{"formula": "ordered Cd₀.₂Zn₀.₈S", "sg": "R3m", "xc": "Stillinger-Weber (force field)", "Hill shear modulus [GPa]": 29.25, "polycrystalline Young's modulus (Hill) [GPa]": 78.17, "C11 [GPa]": 121.3, "C12 [GPa]": 56.46, "C13 [GPa]": 58.26, "C33 [GPa]": 126.6}
{"formula": "HfFe₆Ge₆", "sg": "P6/mmm", "case": "no spin", "xc": "GGA-PBEsol", "mean atomic volume [Å³/atom]": 12.9, "observed": "HfFe6Ge6 (P6/mmm): volume = 13.48 Å³/atom (diffraction)"}
{"formula": "ordered Sc₀.₇₅In₀.₂₅N", "sg": "R3̄m", "case": "+0.8% biaxial strain in the (0001) plane", "xc": "GGA-PBE", "out-of-plane strain ε⊥ for the (0001) orientation [%]": -0.377}
{"formula": "ordered Hf₀.₅Zr₀.₂₅Ti₀.₂₅O₂", "sg": "C222", "case": "+1.5% biaxial strain in the (001) plane", "xc": "PET-MAD-S 1.6+D3(BJ) (machine-learned potential)", "lowest zone-centre optic mode frequency (negative when imaginary) [cm^-1]": 91.22}
{"formula": "TaTiSi₂", "sg": "R3̄m", "xc": "GGA-PBEsol", "density of states within about 0.2 eV of the Fermi energy [states/eV per atom]": 0.604, "average band velocity magnitude at EF [10⁵ m/s]": 4.065}
{"formula": "NaAsSeTe", "sg": "R3m", "xc": "PET-MAD-S 1.6 (machine-learned potential)", "compression modulus [GPa]": 37}
{"formula": "HfTi2N3", "sg": "P-3m1", "case": "+0.8% biaxial strain in the (11-20) plane", "xc": "GGA-PBEsol", "density of states within about 0.2 eV of the Fermi energy [states/eV per atom]": 0.357, "E_strained − E_unstrained [meV per atom]": 2.254, "average in-plane normal stress (+ tensile, − compressive) [GPa]": 4.595}
{"formula": "ZrTiV2Co4Si4", "sg": "Pm", "case": "+2% biaxial strain in the (001) plane, other dimensions held", "xc": "PET-OMat-S (machine-learned potential)", "E_strained − E_unstrained [meV per atom]": 12.41, "average in-plane normal stress (+ tensile, − compressive) [GPa]": 7.350}
{"formula": "TeMoO6", "sg": "P4/mmm", "case": "at 4.5 GPa", "xc": "BLYP", "calculated E_gap [eV]": 0.60}
{"formula": "CaTiO₃", "sg": "R3m", "case": "on the lattice of SrTiO3", "xc": "r²SCAN+rVV10", "calculated E_gap [eV]": 2.62, "observed": "unstrained CaTiO3 (Pnma): band gap = 3.6 eV (approximate)"}
{"formula": "FeCoSi₄", "sg": "Imma", "xc": "WC", "remark": "doubtful: it includes the strain energy of another functional's geometry", "relative energy E_rel (reference: R3̄m ordering) [meV per atom]": 2.201}
{"formula": "ordered GaP₀.₅As₀.₅", "sg": "Pmn2₁", "xc": "PET-OMAD-S (machine-learned potential)", "ΔEf [eV atom⁻¹]": -0.35}
{"formula": "ordered Sn₀.₂₅Ge₀.₇₅Se", "sg": "Pm", "case": "-2% uniaxial strain along [100]", "xc": "LDA", "calculated E_gap [eV]": 0.29}
{"formula": "W3MoS4Te4", "sg": "Pm", "case": "+1% uniaxial strain along [010]", "xc": "r²SCAN+rVV10", "density of states within about 0.4 eV of the Fermi energy [states/eV per atom]": 0.275}
{"formula": "In2GaAlN4", "sg": "P1", "case": "P1 order with 67% unlike pairs", "xc": "GFN1-xTB (tight binding)", "relative energy E_rel (reference: Cm ordering) [meV per atom]": -0.641}
{"formula": "Al₂In₂BiAs₂Sb", "sg": "Pmm2", "case": "-3% uniaxial strain along [010]", "xc": "PBE+D3", "mean atomic volume [Å³/atom]": 29.2}